HgGa2S4 (I-4): theory against experiment

### Direct gap
| source | value | notes |
|---|---|---|
| HSE06+D3 | 2.78 eV | calculated |
| HSEsol | 2.66 eV | calculated |
| measured | 2.84 eV | smallest direct gap, thiogallate, 300 K, optical |
| measured | 2.85 eV | smallest direct gap, single crystal, 300 K, approximate, onset of direct transitions, Schottky barrier photosensitivity spectrum |

### Density
| source | value | notes |
|---|---|---|
| HSE06+D3 | 5.1 g/cm³ | calculated |
| HSEsol | 5.02 g/cm³ | calculated |
| measured | 4.95 g/cm³ | chalcopyrite type |
| measured | 5 g/cm³ | defect chalcopyrite |
| measured | 4.9 g/cm³ | - |

### Volume
| source | value | notes |
|---|---|---|
| HSEsol | 22.15 Å³/atom | calculated |
| HSE06+D3 | 21.79 Å³/atom | calculated |
| measured | 22.21 Å³/atom | diffraction |

### Band gap
| source | value | notes |
|---|---|---|
| DD-RSH-CAM | 3.26 eV | calculated |
| HSEsol | 2.66 eV | calculated |
| HSE06+D3 | 2.78 eV | calculated |
| measured | 2.84 eV | - |
| measured | 2.79 eV | 300 K, data interpreted as indirect gap, unpolarized, optical measurements |
| measured | 3.0 eV | extrapolated to 0 K, by photoluminescence excitation, on a single crystal |